First-principles data

Crystal & Symmetry & System & Theory & Remark & Result & experiment \\
\hline
GaNiV₆ & P4̄m2 & (2+2) SL & r²SCAN & - & volume 13.0 Å³ per atom & - \\
AlCZr₃ & Pm3̄m & - & r²SCAN & - & formation energy -0.63 eV per atom & - \\
Co₂GaNb₂ & P4/mbm & - & MACE-MPA-0 (machine-learned potential) & - & formation energy -0.23 eV per atom & - \\
Cu₃Sn & P6₃/mmc & - & r²SCAN & - & density of states within about 0.4 eV of the Fermi level 0.253 states/eV per atom & - \\
TaMo3 & Fm-3m & - & RPA@r²SCAN & - & formation energy -0.13 eV per atom & - \\
AsCu₃S₂Se₂ & Cmm2 & (1+1) SL & HSE & doubtful: it includes the strain energy of another functional's geometry & formation energy -0.22 eV per atom & - \\
Ca₂O₆SiZr & P4/mmm & (2+2) SL & rigid-ion Morse (force field) & - & volume 12.0 Å³ per atom & - \\
Mn₃RhZr₄ & P4/mmm & - & LDA & doubtful: the result may owe much to the strain of another method's geometry & largest spin moment on one atom 1.349 μB & - \\
AlTi₃ & P6₃/mmc & - & HISS+SOC & - & calculated band gap 0.00 eV & band gap = 0 eV (metallic, no gap) \\
STi₃ & Cmcm & - & r²SCAN & - & volume 15.0 Å³ per atom & - \\
Cd₃Co₂Mg₄Zn₃ & R3̄m & (1+1) SL & GGA-PBEsol & - & volume 16.9 Å³ per atom & - \\
Bi₂Po₂S & - & nanosheet & PBEsol+D3 & - & electron affinity 4.27 eV & - \\
Hf2GaB & R3m & - & r²SCAN & - & volume 17.5 Å³ per atom & - \\
Sr2Pt6BC & P4mm & 1 + 1 superlattice & PBEsol+SOC & - & density of states within about 0.4 eV of the Fermi level 0.306 states/eV per atom & - \\
Ag₃Sn & Imm2 & - & GGA-PBEsol & - & volume 18.3 Å³ per atom & Ag3Sn (Pmmn): volume = 18.49 Å³/atom (diffraction) \\
Ca2LuGeN & P4/mmm & - & SevenNet-0 (machine-learned potential) & - & shear modulus (Hill average) 43.16 GPa; Young's modulus (Hill average) 109.8 GPa; elastic constant C11 131.1 GPa; elastic constant C12 30.45 GPa; elastic constant C13 58.89 GPa; elastic constant C33 187.1 GPa & - \\